DFT results

VBiSe4 in C2/m, monoclinic was studied in HSE06+D3(BJ), where its magnetic moment equals 0.13 Bohr magnetons per atom.
Within WC, HgAuCsS2 in Cmme, orthorhombic is found to have an atomic volume of 26.3 Å3/atom.
Within HSE, NaHg2GaS4 in I-42m is found to have a calculated direct gap Eg,dir of 1.757 eV and a harmonic mean of the directional hole effective masses of 0.441 m0.
ordered Hf0.5Ti0.5O2 in Cmmm, orthorhombic was studied in TM, where its calculated electronic band gap equals 2.22 eV. In the lab, Hf0.5Ti0.5O2 (orthorhombic, Pbcn) shows an optical gap of 3.42 eV (film, annealed, indirect allowed transition, XPS Hf:Ti 0.38:0.62, optical absorption).
BiAsSe3 in R3m, rhombohedral was studied in rVV10, where its C33 equals 48.28 GPa, its C44 equals 25.38 GPa and its polycrystalline Poisson's ratio ν (Hill average) equals 0.262.
Within HSE, GaCsSe3 in Cc, monoclinic ([100]–[010] shear strain: +4.5%) is found to have a calculated electronic band gap of 2.84 eV. When unstrained GaCsSe3 (monoclinic, one-dimensional chains with diselenide units, P21/c) is measured, the band gap is 2.17 eV (powder, UV/vis diffuse reflectance).
Within optB88-vdW, InCa2 in Pnma, orthorhombic is found to have a mean density of states in a window of roughly ±0.4 eV centred on EF of 0.812 states/eV per atom.
Within r²SCAN, NiLaO2 in P4/mmm, tetragonal is found to have an a of 3.947 Å, a lattice parameter c of 3.375 Å, a ρ_calc of 7.253 g/cm3, a mean NN distance of 2.129 Å, a shortest O–X distance (X in the first shell) of 1.973 Å and a maximum distance from O to its first-shell neighbors of 1.973 Å. Experimentally, it has a = 3.958, c = 3.363 Å (infinite-layer tetragonal, 300 K, powder XRD).
Ag2CaGeS3Se in P21, monoclinic (same cell size and shape as SrAg2GeS3Se) was studied in HSE, where its calculated direct gap Eg,dir equals 1.462 eV.
CoRh2Si in I4/mmm, tetragonal was studied in PET-OMat-S (machine-learned potential), where its C44 equals 111.8 GPa, its polycrystalline Poisson's ratio ν (Hill average) equals 0.360, its polycrystalline longitudinal elastic wave velocity vl equals 5.506 km/s, its polycrystalline transverse sound velocity equals 2.571 km/s and its Debye temperature from elastic constants equals 369.4 K.
Cu4Co8Sn3Si in R-3m (at 8 GPa) was studied in vdW-DF2, where its magnetic moment equals 0.01 Bohr magnetons per atom.
NiHfSr2O6 in P4/mmm, tetragonal (P4/mmm ordered phase, 67% dissimilar pairs) was studied in r²SCAN, where its atomic volume equals 12.2 Å3/atom.
delafossite copper aluminum oxide in R-3m, rhombohedral (+1% uniaxial strain parallel to [0001]) was studied in r²SCAN (remark: doubtful: two programs disagree under PBEsol), where its harmonic mean of the directional hole effective masses equals 2.179 m0. Measurements on unstrained CuAlO2 (delafossite 3R, R-3m) find a hole mass of 0.6 m_e (single crystal, in the basal plane, 300 K, ARPES).
SnAu14Mn in P4/mmm, tetragonal was studied in MACE-MPA-0 (machine-learned potential), where its lowest zone-centre optic mode frequency (negative when imaginary) equals 38.75 cm⁻¹.
Within HSE, BiSc2LiO6 in R3, rhombohedral (biaxial ε∥ = -1.5%, (0001) plane) is found to have an electron effective mass m* of 0.76 m0.
VAg3NaTe4 in P-43m, cubic was studied in GGA-PBEsol, where its magnetic moment equals 0.11 Bohr magnetons per atom.
AgAuHf2 in Pmma, orthorhombic was studied in PET-OMAD-S (machine-learned potential), where its ΔEf equals -0.38 eV atom⁻¹.
Within HSE, BaSrAg2Au2Sn2Se8 in P2 (+2% biaxial strain in the (001) plane, other dimensions held) is found to have a calculated electronic band gap of 1.27 eV.
Within GGA-PBEsol, ordered In0.25Al0.75P in Amm2, orthorhombic (biaxial ε∥ = +1%, (100) plane) is found to have a lowest zone-centre optic mode frequency (negative when imaginary) of 67.27 cm⁻¹, an average high-frequency dielectric constant of 8.952 and a n_avg (long-wavelength limit, mean over directions) of 2.992.
AuAgK8Br6 in Immm, orthorhombic was studied in PET-OMAD-S (machine-learned potential), where its atomic volume equals 36.0 Å3/atom.
Y2NiGe3 in P6/mmm (-3% biaxial strain in the (11-20) plane) was studied in PET-OMat-S (machine-learned potential), where its atomic volume equals 19.0 Å3/atom.
Ir3Fe in Cmcm (+2% biaxial strain in the (001) plane, other dimensions held) was studied in GGA-PBEsol, where its magnetic moment equals 0.00 Bohr magnetons per atom.
SnAl3IrY3Ge in P-6, hexagonal was studied in HSE, where its atomic volume equals 20.6 Å3/atom.
Within HSE, silicon diselenide in P21/c, monoclinic is found to have a calculated electronic band gap of 3.23 eV. In the lab, SiSe2 (phase not stated) shows a band gap of 2.4 eV.